First-principles data

ScInTeSe in No. 6, superlattice with 1/1 periodicity | LDA (remark: doubtful: the gap is so narrow that the bands may be crossed or inverted) | theoretical energy gap 0.13 eV
Cd₂OTe in No. 122 | r2SCAN | median of the energy distribution of optical transitions 3.421 eV
Pt3Cu2 in R-3m | rMS-RPBEl | average DOS within approximately ±0.4 eV of the Fermi level 0.810 states/eV per atom
MnAg₄ZnAl₂ in No. 123 | PBEsol | average DOS within approximately ±0.4 eV of the Fermi level 0.371 states/eV per atom | spin polarization ratio near the Fermi energy -22.75 % | largest on-site spin moment 3.548 μ_B
roquesite (CuInS₂) | PBEsol | E_form -0.52 eV/atom [expt.: formation enthalpy = -221.7 kJ/mol]
Ba₂La₂Cu₂Se₃S₃ in No. 2, superlattice with 2/2 periodicity | HSE06 | E_form -1.87 eV/atom
Zr₂Sn₂S₅Se₂Te in No. 156, superlattice with 4/4 periodicity | r2SCAN+D3(BJ) | mass density 4.836 g/cm³ | mean nearest-neighbour distance 2.624 Å | lattice parameter along the a axis 3.744 Å | unit cell dimension c 48.98 Å | average distance from Sn to its 6 nearest neighbors 2.655 Å | average distance from Zr to its 6 nearest neighbors 2.639 Å
Ag₂CuNiIn₄ in No. 187, superlattice with 1/1 periodicity | SOGGA | E_form 0.06 eV/atom
BAl₂PSb₂ in No. 44 | rSCAN (remark: doubtful: it includes the strain energy of another functional's geometry) | E_form -0.01 eV/atom
Sn₂ZnCdTe₄ in No. 156, superlattice with 1/1 periodicity | rev-vdW-DF2 (remark: doubtful: the gap is so narrow that the bands may be crossed or inverted) | theoretical energy gap 0.06 eV
Ir₂Co₂SiGe in No. 129, superlattice with 2/2 periodicity | PBEsol | V/N 12.6 Å³/atom
Ta₅V₅Ru₂ in No. 51, superlattice with 2/2 periodicity | PBEsol | compression modulus 225 GPa
Fe₂PtPdSiGe in No. 99, superlattice with 2/2 periodicity | PBEsol+DMFT | largest long-lived d-shell local moment in the paramagnetic state 1.623 μ_B | max. d-shell μ_inst 2.202 μ_B | mass enhancement factor 3.397
ordered SnS₀.₂₅Se₀.₇₅ in No. 6 | r2SCAN+rVV10 | mass density 5.781 g/cm³ | mean nearest-neighbour distance 2.713 Å | lattice parameter along the a axis 4.551 Å | b 4.086 Å | unit cell dimension c 11.49 Å | cell angle beta (conventional cell) 90.12 degrees
TaNbIr6 in P-3m1, 2 + 2 superlattice | r2SCAN | theoretical energy gap 0.00 eV
Ni₄BC in No. 187, superlattice with 1/1 periodicity | HSEsol | theoretical energy gap 0.00 eV
AgAuC₂O₆ in No. 148, superlattice with 1/1 periodicity | r2SCAN (remark: doubtful: the average over energy may be far from the value at the Fermi level itself, and can even change the other way) | average DOS within approximately ±0.4 eV of the Fermi level 0.493 states/eV per atom
VWB4 in Pmma, 2 + 2 superlattice | PBEsol+DMFT | theoretical energy gap 0.00 eV
LaYZn₂As₂O₂ in No. 11, superlattice with 2/2 periodicity | PBEsol | V/N 17.6 Å³/atom
NbNiGe in No. 62 | r2SCAN | V/N 14.1 Å³/atom
TiWMn in I4mm | r2SCAN | E_form -0.04 eV/atom
In₃Ga₃As₂Sb₄ in No. 21, superlattice with 1/1 periodicity | WC (remark: doubtful: it includes the strain energy of another functional's geometry) | E_form 0.01 eV/atom
RbAlBiH in No. 160 | HSE06 | E_form -0.32 eV/atom
NbVSe₄ in No. 160, superlattice with 1/1 periodicity | optB88-vdW | average DOS within approximately ±0.4 eV of the Fermi level 0.523 states/eV per atom | spin polarization ratio near the Fermi energy -19.50 % | largest on-site spin moment 0.843 μ_B
Zr4Ag in I4/mmm | MVS | average DOS within approximately ±0.4 eV of the Fermi level 0.930 states/eV per atom
La₂VWN₄ in No. 47, superlattice with 3/3 periodicity | PBEsol | V/N 13.6 Å³/atom
MnPtS₄ in No. 12 | LDA | magnetic moment 0.49 μB/atom
YNiPtB₂C in No. 65, superlattice with 2/2 periodicity | PBEsol | V/N 11.6 Å³/atom
Hf2Ti2In2AlGa in Pmm2, 2 + 2 superlattice | HSE06 | theoretical energy gap 0.00 eV
AgCu₂I₂Br₂ in No. 35, superlattice with 1/1 periodicity | r2SCAN (remark: doubtful: the average over energy may be far from the value at the Fermi level itself, and can even change the other way) | average DOS within approximately ±0.4 eV of the Fermi level 0.807 states/eV per atom
BaSrCu₆Si₂ in No. 115, superlattice with 1/1 periodicity | r2SCAN | E_form -0.18 eV/atom
Ni4CuAgPb2 in P21/m, 2 + 2 superlattice | MACE-MPA-0 (machine-learned potential) (remark: doubtful) | V/N 15.0 Å³/atom